At the r²SCAN level, TlAlMo2O8 (P-3m1) shows a volume of 16 Å³/atom.
According to HSE06, Ga2PSb (I-42d) has a volume of 24 Å³/atom.
According to r²SCAN+rVV10, Bi4Al3GaO12 (P-1) has a volume of 11 Å³/atom.
According to SevenNet-l3i5 (machine-learned potential), Sn5SSe3Te (R3m) (+1.5% uniaxial strain along [0001]) has a volume of 29 Å³/atom.
According to SevenNet-l3i5 (machine-learned potential), PdAuSb2 (P-3m1) has a volume of 23 Å³/atom.
According to MACE-MPA-0+D3(BJ) (machine-learned potential), SnPt₃S₆Se₂ (P3m1, trigonal) has a volume of 20 Å³/atom.
In the lab, Bi2Ti4O11 (C2/m) shows a volume of 12.24 Å³/atom (diffraction). At the CAM-B3LYP level, Bi2Ti4O11 (C2/m) shows a volume of 12 Å³/atom.
According to HISS, Sc₃Ir₂Tl (P4/mmm, tetragonal) has a volume of 19 Å³/atom.
At the optB88-vdW level, Ti₅Pt₃ (Cmmm, orthorhombic) shows a volume of 16 Å³/atom.
At the LDA level, CaYPt₂ (P4/mmm, tetragonal) (uniaxial [001] strain of -0.75%) shows a volume of 20 Å³/atom.
When PbHfO3 (Pbam) is measured, the volume is 13.97 Å³/atom (diffraction). According to HSE12s, PbHfO₃ (lead hafnium oxide) (R3m, rhombohedral) has a volume of 14 Å³/atom.
At the r²SCAN level, InGaSTe2 (Cc) (-0.5% biaxial strain in the (001) plane) shows a volume of 32 Å³/atom.